{"compound": "tetragonal Ca2CoPtN", "space_group": "No. 123", "method": "DFT-HSE06", "theoretical band gap [eV]": 0.00}
{"compound": "cubic TiS2", "space_group": "No. 227", "system": "-1% (110) biaxial strain", "method": "DFT-r2SCAN", "theoretical band gap [eV]": 0.00, "measured": "TiS2 (P-3m1): band gap 0.3 eV (give or take 0.1, an indirect gap, at an unstated temperature, by angle-resolved photoemission, on a nearly stoichiometric sample)"}